Computed values

- SnGeSe2 [Pmc21]: GW (G0W0@PBE) computed min. direct gap 1.175 eV
- gold dioxide [Cmcm], biaxially strained by -1.5% in the (001) plane: LDA mean density of states in a window of roughly ±0.2 eV centred on E_F 0.774 states/eV per atom
- scandium aluminate [Cm], at the lattice parameters of ScGaO3: PBE ⟨d_NN⟩ 1.934 Å, Al-site bond distance averaged over the first neighbor shell 1.944 Å
- Ni2Zn2BiAs [P4mm]: PBEsol calculated density 9.624 g/cm^3, ⟨d_NN⟩ 2.561 Å, lattice constant a 3.574 Å, lattice parameter c 7.185 Å, ⟨d_NN⟩ (Bi site, 5-fold coordination) 2.681 Å
- ZnAuNiPd [P4222]: PBEsol computed E_g 0.0 eV
- HgCdBr4, 2D form, in-plane uniaxial ε = +3.2%, ⊥ shortest lattice translation: r2SCAN electron affinity 4.8 eV
- IrAsI, 2D form, biaxial in-plane strain ε = -3%: PBEsol computed E_g 0.0 eV
- Zn2HgCd3S6 [Cm]: r2SCAN formation energy per atom -0.7 eV per atom
- AlInCu2O4 [Imm2], biaxially strained by -3% in the (100) plane: PBEsol lattice constant a 3.148 Å, cell length b 22.07 Å, lattice parameter c 5.256 Å, calculated density 6.055 g/cm^3, ⟨d_NN⟩ 1.843 Å, shortest In–X distance (X in the first shell) 2.124 Å
- Zr3CN2 [C2/m], ordered C2/m structure with 50% unlike-atom pairs: PBE V/N 12 A^3/atom
- Pt2LaGeSi [Pmm2], biaxially strained by +1.5% in the (100) plane: PET-OMat-S (machine-learned potential) V/N 19 A^3/atom
- copper dialuminide [Cmcm]: PBEsol V/N 14 A^3/atom; vs measured: CuAl2 (I4/mcm): volume = 14.96 Å³/atom (diffraction)
- V2Zr3HfN6 [P-3m1]: MACE-MPA-0 (machine-learned potential) (remark: without LO-TO splitting) highest Γ-point phonon frequency 421 cm-1
- In6P2As3Sb [P3m1]: r2SCAN mean density of states in a window of roughly ±0.4 eV centred on E_F 0.412 states/eV per atom
- SiGe9 [Imm2]: PBEsol V/N 23 A^3/atom
- AgIr8La3 [R3m], biaxially strained by +1.5% in the (0001) plane: r2SCAN+D3(BJ)+SOC mean density of states in a window of roughly ±0.4 eV centred on E_F 0.756 states/eV per atom
- HfVCN [R3m]: SevenNet-l3i5 (machine-learned potential) shear modulus (VRH average) 149.4 GPa, modulus of elasticity (Hill average) 386.0 GPa, C11 502.9 GPa, C12 230.5 GPa, C13 202.7 GPa, C33 503.9 GPa
- ZrHf2O6 [I4/mmm], pressure: 12 GPa: PBEsol (remark: doubtful) reciprocal of the direction-averaged inverse hole effective mass 0.700 m_e
- Zn2STe [R3m]: RPBE C13 29.61 GPa, C33 96.53 GPa, C44 20.09 GPa, isotropic Poisson ratio (VRH) 0.300, longitudinal wave velocity of the polycrystalline aggregate 4.181 km/s, transverse wave speed c_T in a polycrystalline solid 2.233 km/s
- B20 cobalt monosilicide, biaxially strained by +1.6% in the (111) plane: PET-OMat-S+D3(BJ) (machine-learned potential) V/N 11 A^3/atom
- SiGe [C2/m]: PBE shortest Si–X distance (X in the first shell) 2.368 Å, first-shell Si bond distance (max.) 2.443 Å
- NaLiNb2O6 [R3], -1.6% uniaxial strain along [0001]: HSE06@PBE computed E_g 5.2 eV
- Cd2SeS [P-4m2]: Stillinger-Weber (force field) (remark: without LO-TO splitting) highest Γ-point phonon frequency 368 cm-1
- GaSc2Y2N5 [C2/m]: r2SCAN calculated density 5.414 g/cm^3, ⟨d_NN⟩ 2.189 Å, lattice constant a 10.91 Å, cell length b 3.319 Å, lattice parameter c 8.022 Å, β angle of the conventional unit cell 120.6 deg
- barium monosilicide [Cmcm], biaxially strained by +3% in the (001) plane: PBE mean density of states in a window of roughly ±0.2 eV centred on E_F 0.377 states/eV per atom, energy relative to the unstrained structure 13.15 meV/atom, direction-averaged in-plane stress σ_ip (positive for tension) 2.103 GPa
- BaSnTi2O6 [Amm2]: SevenNet-0 (machine-learned potential) lowest zone-center optical phonon frequency (negative if imaginary) -43.55 cm-1
- HgCd3STe3 [P3m1]: Stillinger-Weber (force field) bulk modulus 47 GPa
- V2Se5 [I4/mmm]: revPBE V/N 36 A^3/atom
- Mg3Sb2 [P-3m1]: LAK C33 84.04 GPa, C44 10.32 GPa, isotropic Poisson ratio (VRH) 0.343, longitudinal wave velocity of the polycrystalline aggregate 4.019 km/s, transverse wave speed c_T in a polycrystalline solid 1.966 km/s, Debye temperature Θ_D from the average sound velocity 219.5 K; vs measured: longitudinal speed of sound = 3.79 km/s, transverse speed of sound = 1.98 km/s, Debye temperature = 241 K (single crystal, calorimetric, T^3 term of low-temperature heat capacity)
- Sn2CuPd5 [Pmm2]: PBE V/N 16 A^3/atom
- BaSrTi2O6 [P4mm]: PW91 formation energy per atom -3.4 eV per atom
- GeSi2O6 [C2], uniaxial [001] strain of +2%: r2SCAN lowest zone-center optical phonon frequency (negative if imaginary) 126.2 cm-1